DFT results

TiHfCa2O6 (R3); r2SCAN+U; average volume per atom 12.8 Å3/atom
Al2Fe3Mo (P-3m1); r2SCAN meta-GGA; average volume per atom 11.9 Å3/atom
Cu7Se4 (C2/m); r2SCAN meta-GGA; average volume per atom 17.8 Å3/atom
V15Mg7LiAsO32 (P1); r2SCAN+U; average volume per atom 10.6 Å3/atom
Ni4CaO8 (R-3m); r2SCAN+U; average volume per atom 11.9 Å3/atom
Bi2B3Br3 (P1), spin-restricted; r2SCAN+rVV10; average volume per atom 27.5 Å3/atom
B2 RuZr (Pm-3m); r2SCAN meta-GGA; average volume per atom 17.3 Å3/atom [experimental value: volume = 17.16 Å³/atom (diffraction)]
Ta3Ca2KO10 (P-1), spin-restricted; r2SCAN meta-GGA; average volume per atom 13.9 Å3/atom
GaMg6AgS8 (Cm); HSE06 hybrid DFT; average volume per atom 22.6 Å3/atom
ZrHf3Si2 (Cmmm); r2SCAN meta-GGA; average volume per atom 18.7 Å3/atom
Sb3AsTe2 (P3m1); r2SCAN+D4; average volume per atom 30.3 Å3/atom
Ni8O7 (P-3m1); r2SCAN meta-GGA; average volume per atom 9.2 Å3/atom
Sr2SnSe5 (P21212); r2SCAN+rVV10; average volume per atom 27.0 Å3/atom [experimental value: volume = 26.77 Å³/atom (293 K, diffraction)]
γ-bismuth triborate; r2SCAN+rVV10; average volume per atom 9.4 Å3/atom [experimental value: BiB3O6 (C2): volume = 11.13 Å³/atom (diffraction)]
Pa3LuN4 (P4/nmm); r2SCAN meta-GGA; average volume per atom 14.7 Å3/atom
Ag23PbZnO32P7 (P1); r2SCANh; average volume per atom 13.8 Å3/atom